Computed values

Task: estimate the r2SCAN meta-GGA result for aluminum monoxycarbide (P-6m2).
Answer: lowest Γ-point phonon frequency excluding acoustic modes (imaginary reported as negative) 325.1 cm⁻¹

Q: What does MACE-MPA-0 (machine-learned potential) give for CuGaSn2O6 (R3)?
A: The lowest Γ-point phonon frequency excluding acoustic modes (imaginary reported as negative) is 59.30 cm⁻¹.

Q: What does BLYP give for Pb2SSe (R-3m) (initial symmetry: Cm (No. 8))?
A: The E_form is -0.68 eV atom⁻¹.

Q: What does DFT (PBEsol) give for wurtzite ZnO (P63mc)?
A: The theoretical minimum vertical band gap is 0.694 eV.
Experiment gives it a band gap of 3.37 eV (wurtzite).

Task: estimate the PET-OMAD-S (machine-learned potential) result for TiVGe2Si2 (F222) (-1.6% uniaxial strain along [100]).
Answer: average volume per atom 13.8 Å3/atom

Task: estimate the r2SCAN meta-GGA result for Zr2N2ClBr (Pmm2) ((001) biaxial strain, ε = +0.8%).
Answer: theoretical energy gap 2.18 eV

Task: estimate the vdW-DF-cx result for LiMg6GaO8 (P4/mmm) (+2% uniaxial strain along [110], other dimensions held).
Answer: effective mass of electrons 0.42 m_0

Task: estimate the DFT-LDA result for sulfur (P3221) (at 3 gigapascals).
Answer: average volume per atom 18.3 Å3/atom
In the lab, S (Fddd) at ambient pressure shows a volume of 25.78 Å³/atom (diffraction).